Computed values

| compound | symmetry | system | measured | method | remark | highest Γ-point phonon frequency [cm^-1] |
|---|---|---|---|---|---|---|
| Be3CS | P3m1 | under biaxial strain of -2.4% in the (0001) plane | - | PBE+D3(BJ) | without LO-TO splitting | 765 |
| InLiO | P4/mmm | (001)-plane biaxial strain: +1.5%, cell clamped out of plane | - | r2SCAN meta-GGA | without LO-TO splitting | 374 |
| ordered Ba0.5Ca0.5NbO3 | Amm2 | - | - | SevenNet-0 (machine-learned potential) | without LO-TO splitting | 637 |
| CaZn2N2 | P-3m1 | - | - | PET-OMAD-S (machine-learned potential) | without LO-TO splitting | 463 |
| cubic double perovskite Ba2YNbO6 | - | (111)-plane biaxial strain: +1%, cell clamped out of plane | unstrained Ba2YNbO6 (Fm-3m): highest zone-centre phonon 806 cm⁻¹ (powder, Raman) | PET-MAD-S 1.6+D3(BJ) (machine-learned potential) | without LO-TO splitting | 774 |
| Na3As | P63/mmc | - | - | DFT (PBEsol) | without LO-TO splitting | 214 |
| CsCl-type TiNi | - | - | - | DFT (PBEsol) | without LO-TO splitting | 213 |
| ordered HfGe0.5Si0.5Se | P-4m2 | - | - | PET-OMat-S (machine-learned potential) | without LO-TO splitting | 301 |
| PdSc2SnO6 | P-6m2 | - | - | MACE-MPA-0 (machine-learned potential) | without LO-TO splitting | 646 |
| ordered W0.5Mo0.5STe | P-6m2 | at p = 4 GPa | - | MACE-MPA-0+D3(BJ) (machine-learned potential) | without LO-TO splitting | 421 |
| ordered RuGe0.5Si0.5 | P21 | (001)-plane biaxial strain: +1.5%, cell clamped out of plane | - | DFT (PBEsol) | without LO-TO splitting | 412 |
| L12 Ni3Pt | Pm-3m | - | - | SevenNet-0 (machine-learned potential) | without LO-TO splitting | 231 |